| Formula | Symmetry | Case | Method | Remark | Result | experiment |
|---|---|---|---|---|---|---|
| 1T-hafnium disulfide | - | - | HSEsol | - | calculated E_g 1.5 eV | band gap = 1.96 eV (1T octahedral layered) |
| Hf2TiS6 | C2/m | sheet, 2 layers | rev-vdW-DF2 | - | m_e* 0.54 m0 | - |
| InTaS2Se2 | Pm | sheet, 2 layers | HSE06 | doubtful | conduction band minimum below the vacuum level 5.4 eV | - |
| AlPO4 | P21 | - | PBEsol | - | atomic volume 16 Å^3/atom | AlPO4 (P3121): volume = 12.86 Å³/atom (diffraction) |
| zinc silicon nitride | R3m | neutral oxygen at an interstitial site (O_i), 28-atom cell, from the pure elements | PBEsol | - | formation energy E_f -0.1 eV | - |
| Cd6MgHg5S6Te6 | P31m | - | PET-OMat-S+D3(BJ) (machine-learned potential) | - | polycrystalline shear wave velocity 1.424 km s⁻¹; Debye temperature Θ_D from the average sound velocity 154.2 K | - |
| hafnium silicate(010) surface | Cmmm | 9.8 Å film | revPBE | - | E_vac − E_VBM 6.7 eV | - |
| rock-salt NaCl | Fm-3m | (001) surface, 14.0 Å film | PBE0@PBE | - | calculated E_g 7.2 eV | bulk NaCl (rocksalt, Fm-3m): band gap = 8.4 eV (80 K, direct, Γ15(3/2)-Γ1 interband threshold, optical absorption) |
| MoCrSi2 | P21 | (001) surface, 4.7 Å film | r2SCAN | - | E_surf 2.2 J/m² | - |
| Zn4GeSiO8 | I-4 | neutral O vacancy (next to 1 Si), 42-atom cell, from the pure elements | SevenNet-0 (machine-learned potential) | - | formation energy E_f 5.3 eV | - |
| Ni3Sn4(001) surface | C2/m | 5.0 Å film | PBEsol | - | mean nearest-neighbour distance 2.529 Å; slab thickness d between the centres of the outermost atoms 2.965 Å; smallest interatomic separation 2.510 Å | - |
| germanium carbide | - | sheet | PBEsol | - | lattice parameter along the a axis 3.234 Å; thickness excluding van der Waals radii 0.000 Å | - |
| SrZn2N2(110) surface | P2/m | 10.2 Å film | vdW-DF | doubtful: it includes the strain energy of another functional's geometry | E_surf 0.3 J/m² | - |
| ScSi2NbTe8 | Cm | - | PET-OMAD-S (machine-learned potential) | - | K_0 30 GPa | - |
| Zn3S2Se | Cm | antimony substituting for sulfur (SbS) (site 1 of 4), 8.33% Sb | vdW-DF-C09 | - | net spin magnetisation per cell 0.974 μ_B; maximum atom-resolved spin moment 0.425 μ_B | - |
| In2Ga2SSe3 | P3m1 | cadmium substituting for gallium (CdGa) (next to 1 Ga and 3 Se), 25% Cd | PBE+D2 | doubtful | net spin magnetisation per cell 0.156 μ_B; maximum atom-resolved spin moment 0.052 μ_B | - |
| FeCo2(001) surface | I4/mmm | 5.3 Å film | EAM (force field) | - | E_surf 2.0 J/m² | - |
| perovskite gadolinium scandate(001) surface | - | 8.2 Å film | r2SCAN | - | magnetic moment per atom 1.4 μ_B/atom | - |
| InGa4P5(11-20) surface | R3m | 3.9 Å film | LAK | doubtful: it includes the strain energy of another functional's geometry | E_surf 0.6 J/m² | - |
| TiTaNbC3 | Imm2 | - | vdW-DF-cx | - | electronic DOS in a window of about ±0.4 eV centered on the Fermi energy 0.313 states/eV per atom | - |
| CoCu | P-6m2 | - | MEAM (force field) | - | atomic volume 12 Å^3/atom | - |
| HfSnO4 | Cmmm | (100) surface, 10.2 Å film | SevenNet-0+D3(BJ) (machine-learned potential) | - | E_surf 1.2 J/m² | - |
| AgZr2(001) surface | I4/mmm | 18.2 Å film | PET-MAD-S 1.6 (machine-learned potential) | - | E_surf 2.5 J/m² | - |
| VTaC2 | P4/mmm | - | PET-OMAD-S (machine-learned potential) | - | lowest q = 0 optical phonon frequency ν_opt (minus sign if imaginary) 166.9 cm-1 | - |
| zinc-blende GaN | F-43m | (110) surface, 6.4 Å film | GLLB-SC | - | calculated E_g 3.4 eV | bulk GaN (zincblende, F-43m): band gap = 3.3 eV (0 K) |
| W3MoSi8(010) surface | Cmmm | 11.8 Å film | r2SCAN | - | work function 4.6 eV | - |
| M'-type yttrium tantalate(010) surface | - | 16.6 Å film | PBE | - | E_vac − E_VBM 7.5 eV | - |
| Si2CGe | Cm | neutral vacancy on the germanium sublattice (VGe) (site 2 of 3), 36-atom cell | PBE+D3(BJ) | - | electronic DOS in a window of about ±0.4 eV centered on the Fermi energy 0.167 states/eV per atom | - |
| Au5Sb | R32 | tin substituting for antimony (SnSb), 1 in 4 | SCAN | doubtful | electronic DOS in a window of about ±0.4 eV centered on the Fermi energy 0.280 states/eV per atom | - |
| Sr4HfTiNb2O12 | I4/mmm | - | WC | - | electronic DOS in a window of about ±0.4 eV centered on the Fermi energy 0.202 states/eV per atom | - |
| InGaSb2(11-20) surface | P3m1 | 6.7 Å film | PBE+D3(BJ) | - | E_vac − E_VBM 4.8 eV | - |
| IrNi3Ge2Si2 | Pm | - | r2SCAN | doubtful: it includes the strain energy of another functional's geometry | formation energy -0.4 eV per atom | - |